[GGA-PBEsol] orthorhombic K3AlP2 (Ibam): mean atomic volume = 28.4 Å³/atom [expt.: K3AlP2 (P-1): volume 29.67 Å³/atom (diffraction)]
[r²SCAN] monoclinic SnSiGe2 (Pm), -1% uniaxial strain along [010]: unit-cell edge length a = 7.176 Å, cell length b = 4.091 Å, length of lattice vector c = 7.188 Å, calculated density = 4.880 g cm⁻³, mean NN distance = 2.452 Å, shortest bond length from Si to its first coordination sphere = 2.391 Å
[Stillinger-Weber (force field)] trigonal HgZn3Se4 (P3m1): compression modulus = 62 GPa
[revTPSS] tetragonal CaIrRuSi2 (I-4m2), on the lattice of CaIrRuGe2: theoretical energy band gap = 0.00 eV